Calculated properties

Stillinger-Weber (force field) gives wurtzite gallium(III) nitride (P63mc) a mean atomic volume of 11.5 Å^3/atom. Experiment gives it a volume of 11.52 Å³/atom (diffraction).
rVV10 gives Li3PO4 (trilithium phosphate) (P-3m1) a ΔEf of -2.51 eV atom⁻¹. When Li3PO4 (phase not stated) is measured, the formation enthalpy is -2095.8 kJ/mol (298.15 K).
DFT (PBEsol) gives HfCuZn (Immm) a lowest optical-branch frequency at the BZ center (negative for an imaginary mode) of 43.05 cm^-1, an e-ph coupling constant of 0.591 and a 300 K electron mean free path of 3.761 nm.
r2SCAN meta-GGA gives CdTe (cadmium telluride) (P63/mmc) a N(E) within ~0.2 eV of EF of 0.210 states/eV per atom and an average Fermi velocity of 4.021 10⁵ m/s.
PET-OMAD-S (machine-learned potential) gives Pt3In4 (Cmmm) a Voigt–Reuss–Hill shear modulus of 33.58 GPa, a Young's modulus (Voigt–Reuss–Hill average) of 92.20 GPa, a Hill-averaged Poisson ratio of 0.373, an isotropic aggregate VP of 3.580 km s⁻¹, a vt (polycrystal) of 1.612 km s⁻¹ and a θD^el of 202.2 K.
DFT-LDA gives black phosphorus a lowest optical-branch frequency at the BZ center (negative for an imaginary mode) of 107.0 cm^-1.
r2SCAN meta-GGA predicts that Rh2Cu3 (R-3m) ((0001) plane strained biaxially by +1.5%) (remark: without LO-TO splitting) has a highest phonon wavenumber at q = 0 (without LO–TO splitting) of 254 cm^-1.
DFT (PBEsol) predicts that Ba2TiTaO6 (P4/mmm) (remark: without LO-TO splitting) has a highest phonon wavenumber at q = 0 (without LO–TO splitting) of 628 cm^-1.
HISS gives HgGaAlTe2Se2 (C2) (remark: doubtful: it includes the strain energy of another functional's geometry) an E_mix (ref. HgGaAlTe4 and HgGaAlSe4, both I-4) of 9.868 meV/atom.
OFR2 predicts that ScZrRh2 (P4/mmm) has a ΔEf of -0.87 eV atom⁻¹.
B3LYP gives CsMgBr3 (cesium magnesium tribromide) (P63/mmc) a theoretical band gap Eg of 5.61 eV.
HSE06 hybrid DFT gives AlB2-type zirconium diboride (P6/mmm) (under +6.75% shear between [11-20] and [1-100]) (remark: without LO-TO splitting) a highest phonon wavenumber at q = 0 (without LO–TO splitting) of 892 cm^-1.
PET-OMat-S (machine-learned potential) predicts that Al3GaN4 (P63mc) has an E_mix (ref. AlN and GaN, both P63mc) of 1.969 meV/atom.
HSE06 hybrid DFT gives Nb2Mn3Ge (R-3m) a net magnetization of 1.97 μ_B/atom.
DFT (PBEsol) gives GaSiO3 (P-31m) a lowest optical-branch frequency at the BZ center (negative for an imaginary mode) of 182.9 cm^-1, an average electronic part of the relative permittivity of 3.553, an orientation-averaged phonon thermal conductivity at 300 K of 40.01 W/(m·K), a phonon thermal conductivity perpendicular to the c-axis at 300 K of 46.20 W/(m·K), a lattice contribution to the c-axis thermal conductivity at 300 K of 27.64 W/(m·K) and a mean κ_lat of the monoisotopic crystal at T = 300 K of 40.53 W/(m·K).
AM05 gives Ag2TlPO4 (I-42m) a directionally averaged hole effective mass (harmonic mean) of 1.405 m₀.
r2SCAN meta-GGA gives In2Al3As3P2 (Imm2) (2 GPa) a static k value of 11.1.
DFT (PBEsol) predicts that Zr3O2S (P63/mmc) has a bulk modulus B0 of 193 GPa.
HSE06 hybrid DFT predicts that SrMn2Bi2 (P-3m1) (on the lattice of CaMn2Bi2) (remark: without LO-TO splitting) has a highest phonon wavenumber at q = 0 (without LO–TO splitting) of 176 cm^-1.
TASK predicts that Fr2BaSrF6 (Fm-3m) ((111) plane strained biaxially by +1%) has a theoretical Eg (direct) of 8.901 eV.
HSE06 hybrid DFT gives VRh (Cmmm) (+1.5% biaxial strain in the (100) plane) a theoretical band gap Eg of 0.00 eV.
LAK predicts that MoPt (Pmma) (-1% [001] uniaxial strain) has a mean atomic volume of 15.6 Å^3/atom.
HSE06 hybrid DFT predicts that BaLaCd2Sn2 (P-3m1) (at the lattice parameters of BaLaAu2Sn2) has a theoretical band gap Eg of 0.00 eV.
r2SCAN+D4 predicts that RbK4CuO2Se (P4/mmm) has a mean atomic volume of 27.7 Å^3/atom.